| compound | space group | case | functional | remark | result | measured |
|---|---|---|---|---|---|---|
| Cd2Zn3SeTe4 | R3m | - | DFT (PBEsol) | - | average electron effective mass 0.07 m0 | - |
| cubic Cs$_{6}$OTe$_{2}$ | Fm$\bar{3}$m | - | HSE06 hybrid DFT | - | formation enthalpy -1.1 eV/atom | - |
| Hf6CuAg5 | Cmm2 | - | PET-MAD-S 1.6 (machine-learned potential) | - | isotropic shear modulus μ (Hill approximation) 49.35 GPa; Young's modulus (Voigt–Reuss–Hill average) 129.7 GPa; ω$_{max}$(Γ) of the simulation cell 170.3 cm⁻¹; energy of mixing ΔE$_{mix}$ (reference states: HfCu and HfAg, both in space group P4/nmm) 13.88 meV/atom; Poisson's ratio (Hill) 0.314; isotropic aggregate V$_{P}$ 3.850 km s⁻¹ | - |
| tetragonal ZnAu$_{2}$Pd$_{2}$ | I4/mmm | - | PET-OMat-S (machine-learned potential) | - | incompressibility 141 GPa | - |
| monoclinic TiSrO$_{3}$ | P2$_{1}$/m | - | DFT (PBEsol) | - | cell volume per atom 16 A^3/atom | TiSrO3 (Pm-3m): volume 11.85 Å³/atom (diffraction) |
| monoclinic Cd$_{2}$PbRb$_{2}$Te$_{4}$ | C2/m | using the Rb$_{2}$PbCd$_{2}$Se$_{4}$ cell parameters | HISS | - | computed energy gap 1.8 eV | - |
| rhombohedral ScGa$_{5}$InSb$_{7}$ | R3m | - | HSE06 hybrid DFT | - | average electron effective mass 0.06 m0 | - |
| millerite (NiS) | R3m | - | LAK | doubtful: it includes the strain energy of another functional's geometry | formation enthalpy -0.4 eV/atom | formation enthalpy -82 kJ/mol (millerite, 298.15 K) |
| rhombohedral ordered Sc$_{0.4}$Ga$_{0.2}$Al$_{0.4}$N | R3m | using the Sc$_{2}$InAl$_{2}$N$_{5}$ cell parameters | HSE06 hybrid DFT | - | computed energy gap 1.9 eV | - |
| monoclinic ordered GaP$_{0.8}$Sb$_{0.2}$ | Cm | - | GFN1-xTB (tight binding) | - | v$_{t}$ (polycrystal) 2.893 km s⁻¹; θ$_{D}$^el 334.5 K | - |
| tetragonal CuIrMg$_{4}$ | I422 | - | BEEF-vdW | without LO-TO splitting | highest optical phonon frequency at Γ 289 cm⁻¹ | - |
| orthorhombic InAuPd | Imma | - | BLYP | - | formation enthalpy -0.3 eV/atom | - |
| orthorhombic Pb$_{3}$Si$_{5}$ | Pmm2 | - | optB88-vdW | - | cell volume per atom 28 A^3/atom | - |
| monoclinic ordered Zr$_{0.5}$Ti$_{0.5}$VN | Pm | - | r2SCAN-L | - | computed energy gap 0.0 eV | - |
| β-AlNi | - | uniaxial strain ∥ [110]: +2%, transverse dimensions constant | DFT (PBEsol) | without LO-TO splitting | highest optical phonon frequency at Γ 305 cm⁻¹ | - |
| TaAl2 | P6/mmm | - | SevenNet-l3i5 (machine-learned potential) | without LO-TO splitting | highest optical phonon frequency at Γ 402 cm⁻¹ | - |